First-principles data

We ran HSE06 on BaMgCu2 (R-3m) (on the lattice of BaMgAu2) and found that its lowest optical phonon at the zone centre (negative if imaginary) is 58.19 cm⁻¹. When RbSbTe2 (R-3m) is calculated with PBEsol (remark: without LO-TO splitting), the top optical phonon is 154 cm-1. Measurements on unstrained CdTe (F-43m) find a highest zone-centre phonon of 141 cm⁻¹ (Raman scattering). When hexagonal CdTe (+1.5% [11-20]/[1-100] shear strain) is calculated with bond-order (force field) (remark: without LO-TO splitting), the top optical phonon is 185 cm-1. We ran PET-MAD-S 1.6+D3(BJ) (machine-learned potential) on F6 Pb1 Pd1 (R-3) and found that its elastic constant C44 is 17.10 GPa, its Poisson's ratio (Hill average) is 0.352, its longitudinal speed of sound in a polycrystal is 2.609 km/s, its transverse speed of sound in a polycrystal is 1.246 km/s and its elastic Debye temperature is 169.3 K. Experimentally, unstrained BN (zincblende, F-43m) has a band gap of 6.4 eV (300 K, indirect). When c-BN (under uniaxial strain of -0.5% in the [111] direction) is calculated with r2SCAN, the calculated band gap is 4.96 eV. In the lab, unstrained As2Se3 (P21/c) shows a band gap of 2.1 eV (crystalline). We ran r2SCAN+rVV10 on alpha-As2Se3 (under uniaxial strain of -1% in the [001] direction) (remark: doubtful: the k-points may have missed a band edge, or a crossing of bands) and found that its calculated band gap is 1.52 eV. We ran PET-OMat-S (machine-learned potential) on Al2 S1 Te2 (Imm2) and found that its shear modulus (Hill average) is 14.10 GPa, its Young's modulus (Hill average) is 33.83 GPa, its Poisson's ratio (Hill average) is 0.199, its longitudinal speed of sound in a polycrystal is 3.176 km/s, its transverse speed of sound in a polycrystal is 1.946 km/s and its elastic Debye temperature is 204.9 K. When Cd1 Hg4 S3 Se2 (I4mm) is calculated with PBEsol, the density of states within about 0.2 eV of the Fermi level is 0.411 states/eV per atom. We ran r2SCAN+rVV10+SOC on Bi1 La1 Rb2 S4 (P2/m) (external pressure of 4 GPa) and found that its volume is 27.2 Å³/atom. When Se2 Te1 (C2/m) (under uniaxial strain of +2% in the [001] direction) is calculated with optPBE-vdW, the volume is 29.0 Å³/atom. We ran PET-OMat-S (machine-learned potential) on Al3 B1 W8 (P422) and found that its energy of formation is 0.10 eV/atom. When Mg1 Sn1 Zn1 (F-43m) is calculated with HSE06, the calculated band gap is 0.00 eV.